First-principles data

Sr2VO3Br (Pmmn)
functional: r²SCAN+U+rVV10
calculated band gap: 1.2 eV

HgZnS2 (I-42d)
functional: r²SCAN+rVV10
mass that the first step takes up as O2: 19.4 %

SrV$_4$O$_9$ (P4/n)
functional: r²SCAN+U
volume: 13 Å³ per atom
experiment: volume = 13.19 Å³/atom (diffraction)

Ba$_2$AlH$_7$ (C2/c), gap: G0W0, wavelength: 589, thickness: 500
functional: an independent-particle absorption spectrum (r²SCAN, shifted to G0W0's gap)
calculated height of the onset of absorption above the band gap: 0.15 eV
refractive index at 589 nm: 1.92
birefringence at 589 nm: 0.033

RbNaIn$_2$Te$_4$ (I422)
functional: r2SCAN
formation energy: -0.8 eV per atom

Rb$_3$Cu$_3$Sb$_2$ (R$\bar{3}$m)
functional: HSE06
net magnetic moment: 0.0 μB per atom

Ba$_4$SnS$_5$ (I4)
functional: GW (G₀W₀@r²SCAN)
calculated band gap: 3.1 eV

Au$_2$GaAl (P2$_1$/m)
functional: r2SCAN
shear modulus: 31 GPa
Young's modulus: 85 GPa

BaRh3PbBi (P-6m2)
functional: r2SCAN
volume: 22 Å³ per atom

CaEuAlO$_4$ (I4mm)
functional: the Hubbard-I limit (on PBEsol, with multiplets scaled to measurement)
charge-transfer energy from the filled bands to the 4f shell: 2.8 eV
valence of the lanthanide in the Hubbard-I limit: 3

PbMn(BO$_3$)$_2$ (R$\bar{3}$)
functional: r²SCAN+U
volume: 11 Å³ per atom

TlAl$_2$F$_7$ (Pmma)
functional: HSE06
calculated least direct gap: 5.31 eV

PtICl (C2/c)
functional: r²SCAN+D4
calculated band gap: 0.8 eV

La6Ge2As7 (R-3), no spin
functional: r2SCAN
formation energy: -1.4 eV per atom

ZnIrF$_7$ (Imma)
functional: r2SCAN
volume: 15 Å³ per atom

Rb$_2$TaNbO$_6$ (Pmm2)
functional: r2SCAN
net magnetic moment: 0.0 μB per atom